Benchmark for B20 CoSi

Lattice thermal conductivity at 300 K: calculated: r2SCAN 16 W/(m K) | expt.: 13 W/(m K) (thermal conductivity, 298 K); 12.5 W/(m K) (thermal conductivity, polycrystal, 295 K, less the electrons' part, steady state); 20.6 W/(m K) (thermal conductivity, 293 K); 19 W/(m K) (thermal conductivity, thermoelectric material)
Highest zone-center phonon (calculated without LO-TO splitting): calculated: vdW-DF 403.8 cm⁻¹; PBE 423.7 cm⁻¹; vdW-DF2 389.5 cm⁻¹; AM05 446.6 cm⁻¹; rev-vdW-DF2 428.1 cm⁻¹; PET-OMAD-S (machine-learned potential) 434.4 cm⁻¹; LDA 449.6 cm⁻¹; PBEsol 440.6 cm⁻¹; GFN1-xTB (tight binding) 411.2 cm⁻¹; SevenNet-0 (machine-learned potential) 419.8 cm⁻¹; r2SCAN 445.7 cm⁻¹; PET-OMat-S+D3(BJ) (machine-learned potential) 452.2 cm⁻¹; SevenNet-l3i5 (machine-learned potential) 409.3 cm⁻¹; MACE-MPA-0 (machine-learned potential) 413.3 cm⁻¹ | expt.: 423.4 cm⁻¹ (B20 cubic, single crystal, 40 K, inelastic neutron scattering); 420 cm⁻¹ (single crystal, infrared reflectivity)
C12: calculated: BLYP 116 GPa; r2SCAN 161 GPa; RPBE 138 GPa; rev-vdW-DF2 148 GPa; PBE+D3 156 GPa; PBEsol 159 GPa; optB88-vdW 143 GPa; GFN1-xTB (tight binding) 133.8 GPa; PBE0 151 GPa; HSEsol 178 GPa; HSE06 141 GPa; LDA 165.7 GPa; PBE 145.5 GPa; revPBE 141 GPa | expt.: 131.3 GPa (single crystal, 300 K); 133.2 GPa (single crystal, 6.5 K, sound velocities)